LiSbSn2O6 [R3] by DFT-PBE => mean clamped-ion dielectric constant 5.391, directionally averaged long-wavelength refractive index 2.322
InGa3 [Pmmm] by DFT-PBE => a 3.112 Å, b-axis length 4.155 Å, lattice parameter c 6.505 Å, volumetric mass density 6.397 g/cm^3, mean distance to the closest neighbouring atom 2.993 Å, average distance between Ga and its 11 nearest neighbours 3.052 Å
CdZn2SeTe2 [P3m1] by Stillinger-Weber (force field) => elastic stiffness c44 23.82 GPa, ν (Hill average) 0.314, aggregate compressional wave velocity V_P 3.903 km/s, transverse elastic wave velocity in the polycrystal 2.033 km/s, elastic Debye temperature θ_D 222.9 K
SrCu2Sb2 (100) [P4/nmm], 11.5 Å film by DFT-r2SCAN => density of states within about 0.2 eV of the Fermi energy 0.295 states/eV per atom
HfSSe [P21/m], isolated sheet, 1 layer by rSCAN => E_vac − E_CBM 5.0 eV
CaRbF3 [Pm-3m] by DFT-PBE => mean atomic volume 18 Å3/atom; vs measured: volume 17.56 Å³/atom (diffraction)
argutite (GeO2), (100) slab, 11.2 Å film by HSE06@PBE => computed E_gap 3.4 eV; vs measured: bulk GeO2 (rutile, P42/mnm): band gap 4.68 eV
2H-WTe2, isolated sheet, 1 layer by DFT-PBE => valence band maximum below the vacuum level 4.0 eV
Ge5As3 [Pm-3m] by DFT-PBE => density of states within about 0.4 eV of the Fermi energy 0.438 states/eV per atom
Be4PdZn [F-43m], indium-on-zinc substitution (InZn), 1 in 4 by DFT-PBE => substitution energy 1.0 eV
ordered TiSi0.75Ge0.25 [P2/m], neutral titanium vacancy defect (VTi) (site 1 of 2), 32-atom cell by DFT-PBE => density of states within about 0.4 eV of the Fermi energy 0.629 states/eV per atom
wurtzite ZnS [P63mc], (10-10) surface, 6.6 Å film by DFT-PBE => E_vac − E_CBM 3.5 eV; vs measured: ZnS (phase not stated): electron affinity 3.9 eV (300 K)
CoNiSi4 [Pmmn] by GFN1-xTB (tight binding) (remark: doubtful: it relaxed to a cell whose proportions differ from the given one's by over 8%) => mean atomic volume 14 Å3/atom
defect chalcopyrite CdGa2Te4, neutral gallium vacancy defect (VGa) (site 2 of 2), 35-atom cell by DFT-r2SCAN => net spin magnetic moment per cell 1 μB, maximum local spin moment 0.129 μB
B1 NbC by DFT-PBE => a 4.483 Å, volumetric mass density 7.736 g/cm^3, mean distance to the closest neighbouring atom 2.241 Å, average distance between Nb and its 6 nearest neighbours 2.241 Å; vs measured: a = 4.47 Å (face centered cubic), density 7.82 g/cm³ (cubic, theoretical (fully dense))
Na2HCl [R-3m], under -0.8% of biaxial strain in the (0001) plane ({111} on the underlying cubic axes) by PW91 => computed widest gap in the density of states around E_F 4.133 eV, computed gap between the highest occupied and lowest unoccupied levels 4.133 eV
Pb6S5Se [P2/m] by DFT-PBE => formation energy per atom -0.6 eV per atom
Bi2Sb2SSe5 [C2/m] by PET-MAD-S 1.6+D3(BJ) (machine-learned potential) => mean atomic volume 27 Å3/atom
SnSi2Ge3 (11-20) [P3m1], 8.1 Å film, hydrogen-capped by DFT-PBEsol => E_surf with the bulk solid and H2 molecules as reference states 0.232 J m⁻²
PbSi3C4 [P3m1] by DFT-PBEsol => a 3.228 Å, lattice parameter c 10.72 Å, volumetric mass density 5.832 g/cm^3, mean distance to the closest neighbouring atom 1.913 Å, shortest interatomic distance d_min 1.829 Å
WReO6 [P4/mmm] by DFT-PBEsol => a 5.358 Å, lattice parameter c 3.785 Å
ordered Hf0.75Zr0.25O2 [P1] by TPSS => computed E_gap 3.9 eV
Ta2NbAl9 [C2/m] by DFT (LDA) => density of states within about 0.4 eV of the Fermi energy 0.162 states/eV per atom
ordered AlAs0.5Sb0.5 [R3m], zinc-on-aluminum substitution (ZnAl) (next to 1 As and 3 Sb), under +1.5% of biaxial strain in the (0001) plane ({111} on the underlying cubic axes), 1 in 14 by DFT (LDA) => a 4.225 Å, lattice parameter c 20.34 Å, ⟨d_NN⟩ (dopant site, 4-fold coordination) 2.536 Å, relative change in mean atomic volume 0.321 %